First-principles data

Compound & Symmetry & System & Functional & Result & experimental value \\
\hline
trigonal Ga$_{3}$InP$_{3}$Sb & P3m1, #156 & at 1 GPa & PBE0 & calculated lowest direct band-gap energy E$_{dir}$ 0.975 eV & - \\
stannite Cu2ZnGeS4 & I-42m & +1.6% uniaxial strain along [001] & HISS & calculated lowest direct band-gap energy E$_{dir}$ 2.381 eV; energy relative to the unstrained structure 0.984 meV/atom; tension-positive uniaxial stress 1.070 GPa & unstrained Cu2ZnGeS4 (stannite, I-42m): band gap 2.25 eV (300 K, direct) \\
orthorhombic GeSeSnTe & Pmc2$_{1}$, #26 & - & r2SCAN+rVV10 & calculated lowest direct band-gap energy E$_{dir}$ 0.682 eV & - \\
LiScSn2O6 & R3 & -2.4% uniaxial strain along [0001] & DFT-HSE06 & calculated lowest direct band-gap energy E$_{dir}$ 4.677 eV; energy relative to the unstrained structure 4.149 meV/atom; tension-positive uniaxial stress -4.824 GPa & - \\
cubic HNa$_{3}$S & Pm$\bar{3}$m, #221 & - & DFT-HSE06 & calculated lowest direct band-gap energy E$_{dir}$ 4.427 eV; hole eff. mass (directional harmonic avg.) 1.343 m_0 & - \\
orthorhombic HfO$_{8}$Si$_{2}$Ti & C222, #21 & -1.5% uniaxial strain along [010] & HLE17 & calculated lowest direct band-gap energy E$_{dir}$ 2.239 eV & - \\
tetragonal AlO$_{2}$SY & P4mm, #99 & - & DFT-HSE06 & calculated lowest direct band-gap energy E$_{dir}$ 4.681 eV & - \\
tetragonal AgGa$_{2}$LiS$_{4}$ & I$\bar{4}$2m, #121 & - & evGW0@r2SCAN & calculated lowest direct band-gap energy E$_{dir}$ 3.037 eV & - \\
Al4GaP3Se3 & Pmm2 & - & RS-DDH & calculated lowest direct band-gap energy E$_{dir}$ 2.076 eV & - \\
monoclinic BaHfLi$_{2}$SSe$_{3}$ & Cm, #8 & - & BEEF-vdW & calculated lowest direct band-gap energy E$_{dir}$ 2.706 eV & - \\
hexagonal GeNNa & P6$_{3}$mc, #186 & - & DFT-r2SCAN & calculated lowest direct band-gap energy E$_{dir}$ 2.465 eV & - \\
orthorhombic NaSeTeTl & I2$_{1}$2$_{1}$2$_{1}$, #24 & - & SCAN+rVV10 & calculated lowest direct band-gap energy E$_{dir}$ 0.892 eV & - \\
monoclinic Ga$_{4}$S$_{2}$SeTe & Cm, #8 & +1% biaxial strain in the (100) plane & HSEsol & calculated lowest direct band-gap energy E$_{dir}$ 1.419 eV & - \\
tetragonal AsGa$_{4}$P$_{3}$ & I$\bar{4}$2m, #121 & - & B3PW91 & calculated lowest direct band-gap energy E$_{dir}$ 2.547 eV & - \\
trigonal O$_{2}$SSc$_{2}$ & P$\bar{3}$m1, #164 & -4.5% uniaxial strain along [0001], other dimensions held & DFT-HSE06 & calculated lowest direct band-gap energy E$_{dir}$ 4.109 eV & - \\
tetragonal GeMgP$_{2}$ & I$\bar{4}$2d, #122 & +0.75% shear strain between [100] and [001] & DFT-PBEsol & calculated lowest direct band-gap energy E$_{dir}$ 1.290 eV & unstrained GeMgP2 (sphalerite, F-43m): band gap 2.0 eV \\
orthorhombic Ca$_{3}$F$_{2}$Ge & Cmcm, #63 & on the lattice of Ca3SnF2 & DFT-HSE06 & calculated lowest direct band-gap energy E$_{dir}$ 1.089 eV & - \\
tetragonal HKRb$_{2}$Te & P4/mmm, #123 & +3% uniaxial strain along [100] & DD-PBE0 & calculated lowest direct band-gap energy E$_{dir}$ 4.184 eV & - \\
Al3P2As & P63mc & - & r2SCAN+D3(BJ) & calculated lowest direct band-gap energy E$_{dir}$ 2.523 eV & - \\
trigonal Ge$_{3}$S$_{5}$Te & P31m, #157 & - & DFT-HSE06 & calculated lowest direct band-gap energy E$_{dir}$ 1.165 eV & - \\
monoclinic Cs$_{2}$SbTe$_{4}$Y & P2/m, #10 & - & DFT-HSE06 & calculated lowest direct band-gap energy E$_{dir}$ 1.832 eV & - \\
CdO & R3m & +1% uniaxial strain along [0001] & B3LYP+SOC & calculated lowest direct band-gap energy E$_{dir}$ 1.343 eV; energy relative to the unstrained structure 0.444 meV/atom; tension-positive uniaxial stress 0.852 GPa & unstrained CdO (rock salt, Fm-3m): smallest direct gap 2.3 eV \\
tetragonal BaSe$_{3}$ & P$\bar{4}$2$_{1}$m, #113 & +3.6% uniaxial strain along [100], other dimensions held & DFT-PBEsol & calculated lowest direct band-gap energy E$_{dir}$ 0.915 eV & unstrained BaSe3 (P-421m): smallest direct gap 1.7 eV (powder, optical absorption edge) \\
tetragonal BaN$_{2}$Zr & P4/nmm, #129 & - & RS-DDH & calculated lowest direct band-gap energy E$_{dir}$ 2.189 eV & smallest direct gap 1.99 eV (298 K, diffuse reflectance) \\
monoclinic PtS$_{2}$Se$_{2}$Sn & C2/m, #12 & - & DFT (LDA) & calculated lowest direct band-gap energy E$_{dir}$ 0.901 eV & - \\
monoclinic Br$_{4}$I$_{2}$NbO$_{2}$Ta & Cm, #8 & -0.8% uniaxial strain along [001] & HSE06+D3(BJ) & calculated lowest direct band-gap energy E$_{dir}$ 1.831 eV & - \\
rhombohedral BGa$_{3}$InP$_{5}$ & R3m, #160 & - & DFT-r2SCAN & calculated lowest direct band-gap energy E$_{dir}$ 0.403 eV & - \\
monoclinic Ge$_{4}$SSe$_{2}$Te & C2/m, #12 & - & DFT-r2SCAN & calculated lowest direct band-gap energy E$_{dir}$ 0.201 eV & - \\
tetragonal OSeZn$_{2}$ & I$\bar{4}$2d, #122 & - & optB88-vdW & calculated lowest direct band-gap energy E$_{dir}$ 0.632 eV & - \\
monoclinic HfPt$_{2}$Se$_{8}$Sn & P2/m, #10 & -1.2% uniaxial strain along [100] & N12-SX & calculated lowest direct band-gap energy E$_{dir}$ 1.513 eV & - \\
B2PAs & I-42d & -4.5% uniaxial strain along [110] & DFT-HSE06 & calculated lowest direct band-gap energy E$_{dir}$ 1.494 eV & - \\
monoclinic S$_{3}$Zr & P2$_{1}$/m, #11 & +1% uniaxial strain along [100] & HSE06+D3 & calculated lowest direct band-gap energy E$_{dir}$ 2.017 eV; energy relative to the unstrained structure 0.563 meV/atom; tension-positive uniaxial stress 0.969 GPa & unstrained S3Zr (ZrSe3 type, P21/m): smallest direct gap 2.57 eV (single crystal, E perpendicular to b, optical absorption) \\